Simulation summary

B3LYP run on Ca₅FO₁₂P₃ (P6₃/m) finished: isotropic modulus of rigidity = 38.9 GPa, Young's modulus (isotropic average) = 101 GPa, Poisson coefficient ν in the isotropic approximation = 0.298, elastic stiffness constant C11 = 130 GPa, elastic stiffness constant C12 = 36.1 GPa, elastic stiffness constant C13 = 65.8 GPa [observed: shear modulus 46.4 GPa (fluorapatite, mineral, ultrasonic), Young's modulus 119 GPa (ceramic), Poisson's ratio 0.27 (fluorapatite, isotropic polycrystal average), C11 152 GPa (ultrasonic), C12 44.5 GPa (fluorapatite, single crystal, 298 K, natural crystal, ultrasonic pulse superposition), C13 57.5 GPa (fluorapatite, single crystal, 298 K, natural crystal, ultrasonic pulse superposition)]
vdW-DF-cx run on Ti2AlC MAX phase (P63/mmc) finished: bulk modulus B = 144 GPa [observed: bulk modulus 144 GPa (MAX phase)]